{"formula": "trigonal SrBi2O6", "sg": "P-31m", "xc": "SG4", "ε_s": 12}
{"formula": "orthorhombic VTiB2", "sg": "Amm2", "case": "at a pressure of 10 GPa", "xc": "PBEsol", "remark": "without LO-TO splitting", "highest optical phonon frequency at Γ [cm^-1]": 829}
{"formula": "orthorhombic barium disilicide", "case": "uniaxial [010] strain of -3%, laterally clamped", "experiment": "BaSi2 (orthorhombic, Pnma): highest zone-centre phonon = 486 cm⁻¹ (film, Raman microscopy)", "xc": "PBEsol", "remark": "without LO-TO splitting", "highest optical phonon frequency at Γ [cm^-1]": 491}
{"formula": "orthorhombic Zn4SSe2Te", "sg": "Amm2", "xc": "PBEsol", "electron effective mass [m_0]": 0.10}
{"formula": "trigonal In3Bi2", "sg": "P-3m1", "case": "using the In3Sb2 cell parameters", "xc": "r²SCAN", "density of states within about 0.2 eV of the Fermi energy [states/eV per atom]": 0.372}
{"formula": "monoclinic GaAlSSe2", "sg": "Cc", "case": "biaxial ε_∥ = -1.5%, (001) plane", "xc": "PBE0-1/3", "calculated band gap [eV]": 4.6}
{"formula": "orthorhombic CsScTe2", "sg": "Ama2", "xc": "LDA", "electron effective mass [m_0]": 1.83}
{"formula": "hexagonal Zr6PtBi2", "sg": "P-62m", "xc": "HSE06", "K_0 [GPa]": 119}